crystal & symmetry & case & theory & remark & result & experiment \\
\hline
Cd3ZnSe4 & P-43m & - & r2SCAN+rVV10 & - & net magnetization 0.00 μB/atom & - \\
tetragonal NiF & P4$_2$/mmc & - & r2SCAN+U & - & net magnetization 0.00 μB/atom & - \\
orthorhombic ZnScNb$_2$N$_5$ & Pnma & - & r²SCAN & - & mean atomic volume 12.0 Å^3/atom & - \\
cubic Li$_3$NbTe$_4$ & P-43m & (3 1 1) surface plane & r2SCAN+rVV10 & perhaps lowered by a distortion & surface energy 0.36 J/m2 & - \\
monoclinic InAlSn$_3$N$_4$ & Pm & - & r2SCAN+rVV10 & - & mean atomic volume 18.6 Å^3/atom & - \\
triclinic SnWO$_5$ & P1 & - & r2SCAN+rVV10 & - & net magnetization 0.00 μB/atom & - \\
ilmenite-type CaSnO$_3$ & - & - & HSE06 & - & theoretical E$_g$ 4.85 eV & band gap 4.4 eV (powder, optical absorption) \\
half-Heusler ScPdBi & F-43m & (1 0 0) surface plane & r²SCAN & may be polar & surface energy 1.19 J/m2 & - \\
RbAgSnBi2 & P2 & - & r²SCAN & - & heat of formation -0.16 eV atom⁻¹ & - \\
monoclinic Li$_2$CrNbV$_2$O$_8$ & C2/c & - & r²SCAN & - & heat of formation -2.61 eV atom⁻¹ & - \\
tetragonal Ag$_2$BiGeO$_5$ & P4/nmm & - & r2SCAN+rVV10 & - & net magnetization 0.00 μB/atom & - \\
orthorhombic KAg(NO$_3$)F & P2$_1$2$_1$2$_1$ & - & r²SCAN & - & bulk modulus K 27 GPa & - \\
orthorhombic CrV$_2$O$_2$F$_4$ & Pmn2$_1$ & - & r2SCAN+U & - & theoretical E$_g$ 0.16 eV & - \\
orthorhombic K$_2$CuO$_2$ & Immm & - & HSE06 & - & heat of formation -0.98 eV atom⁻¹ & - \\
monoclinic Y$_2$MnFeO$_6$ & P2$_1$/c & - & r²SCAN & - & mean atomic volume 11.2 Å^3/atom & - \\
NiBSb2 & P-1 & - & r2SCAN+rVV10 & - & heat of formation -0.05 eV atom⁻¹ & - \\
tetragonal Mn$_2$AlO$_2$F$_3$ & P-4m2 & - & r2SCAN+U & - & theoretical E$_g$ 2.69 eV & - \\
hexagonal InNbS$_2$ & P-6m2 & - & r²SCAN & - & mean atomic volume 20.2 Å^3/atom & - \\
tetragonal KNaMoO$_2$F$_4$ & P4/nmm & - & r2SCAN+rVV10 & - & theoretical density 3.08 g/cm^3; ΔE vs. competing phases 166 meV/atom; energy of cohesion 4.53 eV atom⁻¹ & - \\
rhombohedral Rb$_3$CaY$_3$Te$_7$ & R3m & - & r2SCAN+rVV10 & - & shear elastic modulus 19 GPa; modulus of elasticity 47 GPa & - \\
hexagonal InHfPSe$_6$ & P6$_3$22 & - & r2SCAN+rVV10 & - & heat of formation -0.56 eV atom⁻¹ & - \\
orthorhombic Li$_3$BaCuTe$_3$ & Pmm2 & - & r2SCAN+rVV10 & - & bulk modulus K 37 GPa & - \\
rhombohedral CsSbTe$_2$ & R-3m & - & G0W0 with spin-orbit coupling & - & theoretical E$_g$ 1.12 eV & - \\
monoclinic Y$_2$Zr$_4$O$_{11}$ & C2/m & - & r²SCAN & - & bulk modulus K 206 GPa & - \\